formula  symmetry  case  theory  remark  volume per atom [Å³ per atom]  measured
Zn$_3$Hg$_2$MgTe$_6$  Pmm2  at 1 GPa  r2SCAN  -  31  -
InPt$_6$Pd$_2$  Imm2  -  r2SCAN  -  16  -
Cu$_2$NiBa  R3m  +1% biaxial strain in the (0001) plane  PBEsol  -  20  -
Bi$_2$CdGa  Fm$\bar{3}$m  -  LDA  -  25  -
NbZrO$_4$  R$\bar{3}$m  -1% uniaxial strain along [0001]  PET-MAD-S 1.6 (machine-learned potential)  -  11  -
AlCuPt  Imma  -  EAM (force field)  doubtful: it relaxed to a cell whose proportions differ from the given one's by over 8%  14  -
Ga$_4$InN$_5$  Cm  at 1.5 GPa  PET-OMAD-S (machine-learned potential)  -  12  -
L12 Mn$_3$Ge  -  +0.8% biaxial strain in the (111) plane  PET-OMat-S (machine-learned potential)  -  12  -
Pt$_2$Si$_3$  P6$_3$/mmc  -  PET-OMat-S (machine-learned potential)  -  16  -
Mg3CdF8  Cmmm  -1.5% biaxial strain in the (100) plane  PBEsol  -  12  -
Al$_2$Ni$_3$PdTi$_2$  P3m1  -2% uniaxial strain along [1-100]  PET-OMAD-S (machine-learned potential)  -  13  -
orthorhombic tridymite (silica)  C222$_1$  +1.6% biaxial strain in the (010) plane  r2SCAN  -  15  unstrained SiO2 (C2221): volume 15.08 Å³/atom (diffraction)